DFT results

* Na₄CuF₆ [P1̄]: HSE calculated E_g^dir 4.98 eV, ρ_calc 3.01 g/cm^3
* CuBr [P42/m]: PBE+D3 calculated band gap E_g 0.30 eV [experiment: CuBr (cubic, F-43m): band gap 2.94 eV (293 K)]
* HgMnO3 [R-3c]: GGA-PBE calculated E_g^dir 0.33 eV
* SmCd₃ [P6₃/mmc]: GGA-PBEsol formation enthalpy -0.33 eV per atom
* Ra3AsI3 [Pmmm], compare: mixture: DFT-LDA DFT-LDA atomic volume 46.58 Å³/atom, E_f (LDA) -1.474 eV per atom
* ordered Ba₀.₄Sr₀.₆O [I4/mmm]: AFQMC on cohesion (with the RPA's size correction) AFQMC cohesive energy 5.14 eV per atom, relative correlation contribution to the cohesive energy 38 %
* (H3O)K2(HSO4)(SO4)·H2O [P1]: r²SCAN magnetic moment 0.00 Bohr magnetons per atom
* ThBe2Ge2 [I4/mmm]: r²SCAN formation enthalpy -0.34 eV per atom
* Na₂W₃Mo₃Se₆ [P6̄]: HSE calculated E_g^dir 0.66 eV
* ilmenite-type NaNbO₃: r²SCAN incompressibility 87 GPa [experiment: NaNbO3 (Pbcm): bulk modulus 157.5 GPa (298 K)]
* Li₂Ba [Fd3̄m]: r²SCAN ρ_calc 2.35 g/cm^3, atomization energy per atom 1.72 eV per atom, N(E_F) 0.43 per eV per atom
* Sc₂CI₂ [R3̄m], start: r²SCAN: G₀W₀@r2SCAN minimum direct gap from r²SCAN-based G₀W₀ 2.09 eV, difference between the direct and fundamental band gaps (G0W0 from r2SCAN) 0.81 eV
* Tl2ZnSnSe4 [I-4]: HSEsol formation enthalpy -0.49 eV per atom
* Cs₂SrHgBr₆ [Fm3̄m]: HSE calculated E_g^dir 3.36 eV
* BaCd₂ [P6₃/mmc]: r²SCAN magnetic moment 0.00 Bohr magnetons per atom
* Sm₂CuFeO₆ [P2₁/c]: HSE (remark: 4f moments left out) maximum magnetic moment on an individual atom 3.88 μB, J_s 0.31 T
* Ga₂SnBr₈ [C2/m]: optB86b-vdW mean atomic volume 33.8 Å³/atom
* Co₂TiGe [Fm3̄m]: r²SCAN relative volume expansion due to spin polarization 2.10 %, magnetic deformation Σ_M 0.40 %
* Ce₄BiO₄Cl [Cmmm]: HSE calculated E_g^dir 2.09 eV
* RbMnF₄ [P4/mbm], transition: Curie: r2SCAN+U fit to orders θ_CW (fit to energies of magnetic configurations) 231 K, spin-wave bandwidth from exchange constants fitted to magnetic orderings 58 meV [experiment: RbMnF4 (P21/c): Curie-Weiss temperature -7 K (powder, magnetic susceptibility)]
* NaAgBr₄ [P2₁/c]: HSEsol calculated band gap E_g 1.37 eV
* HfOS [P2₁3]: GGA-PBE ρ_calc 8.07 g/cm^3, E_hull (compound itself excluded from the hull) 6 meV atom⁻¹, atomization energy per atom 6.71 eV per atom
* MgZrN2 [I41/amd]: GGA-PBE magnetic moment 0.00 Bohr magnetons per atom
* KCo₂Sb₂ [I4/mmm]: r²SCAN ρ_calc 5.50 g/cm^3, E_hull (compound itself excluded from the hull) 166 meV atom⁻¹, atomization energy per atom 3.18 eV per atom, N(E_F) 0.38 per eV per atom
* Hf₂CO [R3̄m]: r²SCAN formation enthalpy -1.89 eV per atom
* LiBOF₂ [Cc]: GGA-PBE ρ_calc 2.12 g/cm^3, E_hull (compound itself excluded from the hull) 25 meV atom⁻¹, atomization energy per atom 5.42 eV per atom
* La3SnSe3 [C2]: r²SCAN formation enthalpy -1.94 eV per atom
* Rb₄Au₇Sn₂ [R3̄m]: r²SCAN mean atomic volume 30.4 Å³/atom [experiment: volume 29.88 Å³/atom (diffraction)]
* Eu₂TiWO₆ [Fm3̄m]: r²SCAN formation enthalpy -3.01 eV per atom
* CoPd₂Hg [I4/mmm]: GGA-PBEsol maximum magnetic moment on an individual atom 1.93 μB, J_s 0.44 T, absolute DOS spin polarization at E_F 75 %, energy gain of the FM state over the most stable alternative spin configuration 44 meV per magnetic atom
* CsAgCl₂ [C2/c]: r²SCAN ρ_calc 4.00 g/cm^3, atomization energy per atom 2.99 eV per atom
* Ni2In3Sn [Fmm2]: r²SCAN formation enthalpy -0.12 eV per atom